r2SCAN+D3(BJ)-ATM run on monoclinic LaScNb₂O₈ in #8 finished: hole mass (harmonic mean over directions) = 3.591 m_e
MACE-MPA-0 (machine-learned potential) run on HfZrCoP in Pm, 1 + 1 superlattice finished: elastic Debye temperature = 353.3 K
PBE run on orthorhombic MnFe₃Pt₂Ni₂ in #38 finished: density of states within about 0.4 eV of the Fermi level = 1.008 states/eV per atom, spin polarisation near the Fermi level = -30.40 %, largest spin moment on one atom = 3.104 μB
PBE run on tetragonal ScHgInC₂ in #115 finished: volume = 17.7 Å³/atom
r2SCAN+D3(BJ) run on Sb₂SSeTe, ultrathin sheet, bilayer, 180° twist, Te on top of Sb (remark: doubtful) finished: electron affinity = 5.46 eV
PBE run on trigonal CoCu in #164 finished: volume = 11.4 Å³/atom
r2SCAN run on CdMg3Se2S2 in Cm, 1 + 1 superlattice finished: mean distance from Se to its 4 nearest neighbours = 2.566 Å, mean distance from S to its 4 nearest neighbours = 2.502 Å
PBE+D3(BJ) run on BiSbSe₃, ultrathin sheet (remark: doubtful) finished: ionization energy = 5.67 eV
PBE run on trigonal IrNiCu₂ in #156 finished: density = 12.38 g/cm³, mean distance to the nearest neighbour = 2.559 Å, lattice constant a = 2.638 Å, lattice constant c = 8.413 Å, mean distance from Ir to its 12 nearest neighbours = 2.638 Å
RPBE run on orthorhombic Nb₂AsP in #44 finished: density of states within about 0.4 eV of the Fermi level = 0.320 states/eV per atom
PBEsol run on tetragonal TaN in #109 finished: energy of formation = -1.33 eV/atom; vs measured: TaN (phase not stated): formation enthalpy -58.2 kcal/mol (298 K)
r2SCAN+D3(BJ)-ATM run on NbW in P4/nmm, 2 + 2 superlattice finished: density of states within about 0.4 eV of the Fermi level = 0.607 states/eV per atom
PBE+D3 run on CdBr₂, ultrathin sheet, 2L, θ = 180°, Br atop Br finished: calculated band gap = 3.07 eV
PBE run on Cu3PdN in Pm-3m finished: calculated band gap = 0.00 eV
SevenNet-l3i5 (machine-learned potential) run on monoclinic TaWMo₂As₂P₂ in #6, superlattice with 1/1 periodicity finished: volume = 15.9 Å³/atom
revPBE run on BaSrZnMoO6 in F-43m, 1 + 1 superlattice finished: mean electron mass = 1.55 m_e
SevenNet-l3i5 (machine-learned potential) run on HfGeO4 in Cmmm finished: elastic Debye temperature = 551.3 K
r2SCAN run on WSeTe, sheet, two layers, parallel, Te over a hollow finished: calculated band gap = 1.00 eV
MS2 run on tetragonal LaPt₂GeSi in #129 finished: density of states within about 0.4 eV of the Fermi level = 0.502 states/eV per atom
PBEsol run on tetragonal NbP in #109 finished: lattice constant a = 3.319 Å, lattice constant c = 11.28 Å, density = 6.618 g/cm³, mean distance to the nearest neighbour = 2.518 Å, mean distance from P to its 6 nearest neighbours = 2.522 Å; vs measured: a = 3.335, c = 11.379 Å (non-centrosymmetric tetragonal, 300 K, powder XRD), density 6.5 g/cm³ (tetragonal, 298 K)
LDA run on K2ClI in R-3m (remark: doubtful) finished: hole mass (harmonic mean over directions) = 1.017 m_e
PBEsol run on monoclinic MgSiS₃ in #9 finished: shear modulus (Hill average) = 14.13 GPa, Young's modulus (Hill average) = 36.05 GPa, highest zone-centre vibration of the computed cell = 613.1 cm⁻¹, Poisson's ratio (Hill average) = 0.275, longitudinal speed of sound in a polycrystal = 4.525 km/s, transverse speed of sound in a polycrystal = 2.519 km/s
PBE+D3(BJ) run on AuInSe₂, ultrathin sheet, bilayer, parallel stacking, Au over Se (remark: doubtful: the k-mesh, or the interpolation on it, may be too coarse) finished: work function = 4.47 eV
PBE+D3(BJ) run on Cd₂PCl, ultrathin sheet, 2L, parallel orientation, Cd eclipsing Cd (remark: doubtful) finished: work function = 4.53 eV
PBEsol run on trigonal ZrTiNbN₃ in #156 finished: energy of formation = -1.69 eV/atom
r2SCAN run on InSe, sheet finished: electron affinity = 4.25 eV
LDA run on Ti2TaNbRu4 in P4/mmm, 1 + 1 superlattice finished: calculated band gap = 0.00 eV
mBJ run on trigonal YInAlN₃ in #156 finished: mean electron mass = 0.56 m_e
PBE run on tetragonal InAlP₂ in #115 finished: volume = 23.4 Å³/atom
revTPSS run on orthorhombic InGa₂N₂Sb in #44 finished: density of states within about 0.4 eV of the Fermi level = 0.179 states/eV per atom
PBE run on orthorhombic SrGaSi in #53, superlattice with 2/2 periodicity finished: density of states within about 0.4 eV of the Fermi level = 0.448 states/eV per atom
PBE+D3(BJ) run on SbBiSeTe₂, ultrathin sheet, bilayer, parallel stacking, Te over Se (remark: doubtful) finished: electron affinity = 4.43 eV